DFT results

When rhombohedral NbSeF$_{9}$ (space group R3) is calculated with hybrid DFT (HSE06), the calculated band gap E$_{g}$ is 7.05 eV.
As measured, MgSiO3 (enstatite, Pbca) has a band gap of 8.8 eV (300 K, normal-incidence specular reflectance). When triclinic MgSiO$_{3}$ (space group P$\bar{1}$) is calculated with hybrid DFT (HSE06), the calculated band gap E$_{g}$ is 6.30 eV.
When CuVMo3S8 (space group R3m) is calculated with DFT (r2SCAN), the largest atomic magnetic moment is 1.53 μ_B, the magnetic polarization J is 0.10 T and the energy of the lowest non-ferromagnetic order relative to the ferromagnetic state is 4 meV per magnetic atom.
We ran DFT (r2SCAN) on a neutral O vacancy in Mg2HfTiO6 (space group R3) (O-rich) and found that its formation energy E$_{f}$ is 6.75 eV.
When Sr4BiO7 (space group P21) is calculated with r2SCAN+rVV10, the ΔH$_{f}$ is -2.41 eV atom⁻¹.
We ran DFT (r2SCAN) on hexagonal Th$_{2}$InLa$_{3}$N$_{4}$ (space group P6$_{3}$/mmc) and found that its largest atomic magnetic moment is 0.12 μ_B, its magnetic polarization J is 0.06 T and its absolute spin polarisation at the Fermi level is 20 %.
We ran r2SCAN+rVV10 on tetragonal ordered In$_{0.5}$Ga$_{0.5}$N (space group I$\bar{4}$2d) and found that its shear modulus is 78 GPa and its Young's modulus E is 203 GPa.
When Mg2Sc2O5 (space group R-3m) is calculated with r2SCAN+rVV10, the ΔH$_{f}$ is -3.37 eV atom⁻¹.
We ran r2SCAN+rVV10 on trigonal Li$_{2}$TeCl$_{6}$ (space group P$\bar{3}$1m) and found that its cell volume per atom is 23.0 Å³ per atom.
When orthorhombic InLu$_{2}$Si$_{2}$ (space group Pbam) is calculated with DFT (r2SCAN), the calculated band gap E$_{g}$ is 0.00 eV.
When orthorhombic Be$_{2}$Ta$_{3}$Si (1 0 0) (space group Fddd) is calculated with DFT (r2SCAN), the work function is 4.72 eV.
When tetragonal RhCo$_{2}$ (space group I4/mmm) is calculated with DFT (r2SCAN), the shear modulus is 87 GPa and the Young's modulus E is 229 GPa.
When orthorhombic InIrYb (2 1 0) (space group Pnma) is calculated with DFT (r2SCAN) (remark: on (210), nearest to Ir), the E$_{ads}$(dissociated CH$_{4}$, adjacent fragments, r2SCAN) is -0.19 eV.
We ran r2SCAN+U on Ba7LaCu4(CO4)(AsO4)7 (space group Pm) and found that its cell volume per atom is 16.7 Å³ per atom.
When rhombohedral ReW$_{3}$Zr$_{2}$ (12$\bar{3}$2) (space group R$\bar{3}$m) is calculated with DFT-LDA, the work function is 4.19 eV.
We ran DFT (r2SCAN) on tetragonal SnW$_{13}$Ta$_{3}$Sb (space group I4mm) and found that its cell volume per atom is 17.3 Å³ per atom.
We ran DFT (r2SCAN) on tetragonal PbPt$_{2}$Er$_{2}$Sm$_{3}$ (space group I$\bar{4}$2m) (remark: 4f levels left out) and found that its calculated band gap E$_{g}$ is 0.00 eV.
When CsTh2AsP2 (space group P-3m1) is calculated with r2SCAN+rVV10, the ρ$_{calc}$ is 6.49 g/cm³, the E$_{compound}$ − E$_{competing}$ phases is 39 meV per atom and the atomisation energy per atom is 5.28 eV atom⁻¹.
When hydrogen in an interstitial position in γ-CuI is calculated with r2SCAN, against HSE06's band edges, the ionisation energy of the defect's deepest level with respect to the closer band edge is 1.12 eV, the acceptor level position above E$_{v}$ is 1.12 eV and the formation energy of interstitial H⁺ with the Fermi level at the valence band maximum is 1.62 eV.
We ran r2SCAN+U on Cu3WO6 (space group Pa-3) and found that its magnetization M is 0.00 Bohr magnetons per atom.
When orthorhombic Pd$_{3}$Zn$_{10}$O$_{16}$ (0 0 1) (space group Pmmm) is calculated with DFT (r2SCAN), the surface energy σ is 0.94 J m⁻².
We ran an estimate of Ce³⁺'s light (PBEsol ΔSCF and a learned potential's force constants, scaled to measurement) on orthorhombic Al$_{2}$Ca$_{2}$SrN$_{4}$ (space group Pnna) and found that its estimated photon energy of 5d → 4f emission from trivalent cerium is 2.35 eV.
We ran DFT (r2SCAN) on tetragonal TaTi$_{4}$N$_{5}$ (space group I4/m) and found that its magnetization M is 0.00 Bohr magnetons per atom.
We ran r2SCAN+rVV10 on orthorhombic Mg$_{5}$N$_{2}$Te$_{2}$ (1 0 0) (space group Pbam) and found that its surface energy σ is 0.87 J m⁻².